First-principles data

trigonal Ge2Sn4Se5Te (P3m1), under biaxial strain of -1% in the (11-20) plane by HSE12 -> calculated E_gap 0.47 eV
tetragonal Ba2CrO4 (I4/mmm), cell parameters taken from Ba2MoO4 by MN15-L -> calculated E_gap 0.00 eV
orthorhombic TiGeO4 (Pmma), 2:2 superlattice by LDA -> calculated E_gap 1.93 eV
trigonal RbLiZnO2 (P3m1), cell parameters taken from KLiZnO2 by LDA -> calculated E_gap 1.97 eV
orthorhombic ordered FrCs0.5Rb0.5PtH2 (Amm2) by BEEF-vdW -> calculated E_gap 1.23 eV
tetragonal gallium niobate (I-4), uniaxial strain ∥ [110]: +2%, transverse dimensions constant by GW (G₀W₀@HSE06) -> calculated E_gap 7.52 eV
trigonal Al3PBi2 (P3m1), cell parameters taken from Al3PSb2 by r²SCAN (remark: doubtful: the gap is so narrow that the bands may be crossed or inverted) -> calculated E_gap 0.07 eV
MgY2SiO6 (I4/m), on the lattice of MgLa2SiO6 by r²SCAN -> calculated E_gap 4.05 eV
tetragonal ZrIr2Zn (P4/mmm) by HSE06 -> calculated E_gap 0.00 eV
monoclinic KAgZn3O4 (Cm), under biaxial strain of +0.8% in the (010) plane by DD-r²SCANH -> calculated E_gap 2.41 eV
rhombohedral Ga7NAs6 (R3), cell parameters taken from Al7NAs6 by evGW0@PBEsol -> calculated E_gap 1.11 eV
zincblende magnesium selenide by evGW0@r²SCAN -> calculated E_gap 4.47 eV [measured: band gap = 4.05 eV (zinc blende, 300 K)]
trigonal ordered Cd0.5Zn0.5Se0.25Te0.75 (P3m1) by HSE06 -> calculated E_gap 1.05 eV
CuMg3Zn2 (Amm2), on the lattice of AgMg3Zn2 by r²SCAN -> calculated E_gap 0.00 eV
cubic RuNi7 (Fm-3m) by PBEsol+DMFT -> calculated E_gap 0.00 eV
tetragonal Sr3Sc2Cu2O5Se2 (I4/mmm) by HSE06 -> calculated E_gap 2.71 eV [measured: band gap = 2.9 eV]
RbIn4I5 (I4/m), +2.25% biaxial strain in the (001) plane by HSE06 -> calculated E_gap 2.54 eV
SrSnSeO6 (P312) by r²SCANh -> calculated E_gap 3.88 eV
monoclinic ZrV2Mo3 (P2/m) by HISS -> calculated E_gap 0.00 eV
Cu2ZnSnSe4 (I-42m), -1% biaxial strain in the (110) plane by HSE06 -> calculated E_gap 0.61 eV [measured: unstrained Cu2ZnSnSe4 (I-4): band gap = 1.05 eV (single crystal, electrolyte electroreflectance)]
orthorhombic Li3CoO4 (Cmmm), cell parameters taken from Li3IrO4 by HISS -> calculated E_gap 1.17 eV
Pt2IrCu3 (P4/mmm) by r²SCAN -> calculated E_gap 0.00 eV
monoclinic barium metaniobate (C2/m) by HSE06 -> calculated E_gap 5.08 eV [measured: BaNb2O6 (C2221): band gap = 3.77 eV (powder, diffuse reflectance)]
rhombohedral HfMoWC2 (R3m) by N12 -> calculated E_gap 0.00 eV